Computed values

With DFT-HSE06, we obtain for NdZnAsO [R$\bar{3}$m] (remark: 4f levels left out) a theoretical bandgap energy of 1.6 eV. Experiment gives NdZnAsO (P4/nmm) an optical gap of 1.9 eV (roughly, at an unstated temperature, by optical measurement).
With DFT-HSE06, we obtain for orthorhombic perovskite ScCrO$_{3}$ a theoretical bandgap energy of 4.3 eV.
With DFT-HSE06, we obtain for ZnPt$_{3}$O$_{7}$ [R$\bar{3}$] a theoretical bandgap energy of 3.1 eV.
Calculations on RaBa$_{23}$Bi$_{15}$O$_{60}$(NO$_{4}$) [R3m] with DFT-HSE06 yield a theoretical bandgap energy of 2.1 eV.
Calculations on Ga$_{3}$HfSe$_{3}$S$_{2}$ [P3m1] with DFT-HSE06 yield a theoretical bandgap energy of 1.1 eV.
Calculations on PtSn$_{2}$Se$_{2}$ [Pca2$_{1}$] with r2SCAN+rVV10 yield a theoretical bandgap energy of 0.6 eV.
Calculations on AgBi$_{12}$Ga$_{11}$O$_{48}$ [Cmmm] with DFT-HSE06 yield a theoretical bandgap energy of 0.8 eV.
With DFT-HSE06, we obtain for La$_{3}$PrSi$_{4}$O$_{5}$N$_{6}$ [P2$_{1}$3] (remark: 4f levels left out) a theoretical bandgap energy of 4.7 eV.
Calculations on Ba$_{4}$Sb$_{2}$O [Cmcm] with SCAN yield a theoretical bandgap energy of 0.9 eV.
With DFT-HSE06, we obtain for cubic CsHgCl$_{3}$ [Pm$\bar{3}$m] a theoretical bandgap energy of 0.5 eV.
With DFT-HSE06, we obtain for Na$_{2}$SnGeP$_{2}$ [Pm] a theoretical bandgap energy of 1.1 eV.
With DFT-r2SCAN, we obtain for Hg$_{2}$Ga$_{2}$S$_{5}$ [C2] a theoretical bandgap energy of 1.6 eV.
With DFT-r2SCAN, we obtain for ZnB₆N₆ [P31m] a theoretical bandgap energy of 2.7 eV.
Calculations on Pb$_{4}$Al$_{2}$O$_{7}$ [P$\bar{3}$] with DFT-HSE06 yield a theoretical bandgap energy of 2.4 eV.
With DFT-HSE06, we obtain for La$_{3}$Sc$_{5}$O$_{12}$ [Ia$\bar{3}$d] a theoretical bandgap energy of 5.2 eV.
Calculations on Ca$_{3}$SnTe$_{5}$ [I$\bar{4}$m2] with DFT-HSE06 yield a theoretical bandgap energy of 0.3 eV.
With r2SCAN+rVV10, we obtain for Na2Mo6Se3S3 [P-3] a theoretical bandgap energy of 0.1 eV.
With DD-RSH-CAM with spin-orbit coupling, we obtain for ScSbSe$_{3}$ [R3m] a theoretical bandgap energy of 1.0 eV.
Calculations on RhAgHgGe [F$\bar{4}$3m] with DFT-HSE06 yield a theoretical bandgap energy of 0.0 eV.
With r2SCANh, we obtain for Li$_{7}$Ag$_{2}$Ta$_{15}$O$_{44}$ [R3] a theoretical bandgap energy of 1.6 eV.
Calculations on BTe [R-3m] with vdW-DF-cx yield a theoretical bandgap energy of 1.1 eV.
Calculations on Ni$_{3}$Si$_{2}$ [Cmcm] with DFT-r2SCAN yield a theoretical bandgap energy of 0.0 eV.
Calculations on InGa3O6 [Cm] with DFT-HSE06 yield a theoretical bandgap energy of 3.7 eV. Experiment gives In0.5Ga1.5O3 (alloy, monoclinic beta-Ga2O3 type (dominant), C2/m) a band gap of 4.55 eV (film).
With DFT-HSE06, we obtain for Ba$_{2}$Ca$_{3}$Si$_{2}$N$_{6}$ [C2/c] a theoretical bandgap energy of 2.8 eV.